| formula | space group | case | method | theoretical band gap E_g [eV] | expt. |
|---|---|---|---|---|---|
| ZrGaSe | P4/nmm | - | HSE06 | 0.00 | - |
| Ag2AuIn | P4/mmm | - | PBEsol | 0.00 | - |
| Sc3GaN4 | I4/mmm | - | PBEsol | 0.46 | - |
| MgScCu3Ag | R3m | - | HSE06 | 0.00 | - |
| KRbH2F4 | I422 | - | HSE06 | 8.99 | - |
| BeO | P42/mnm | -1% uniaxial strain along [001] | r²SCAN0 | 10.42 | unstrained BeO (wurtzite, P63mc): band gap = 10.6 eV |
| Ag4AuSn | C2 | -2.4% uniaxial strain along [001] | BEEF-vdW | 0.00 | - |
| Ca4LaB3O10 | Cm | at 7.5 GPa | RS-DDH | 7.80 | - |
| LiVF6 | Fm-3m | - | HSE06 | 4.88 | - |
| Al3N2As | P3m1 | on the lattice of Ga3N2As | r²SCAN-L | 0.00 | - |
| RbLaAu2Br6 | R3 | - | HSE06 | 1.18 | - |
| VP4 | C2/c | -2.4% biaxial strain in the (100) plane, other dimensions held | HSE06 | 0.00 | - |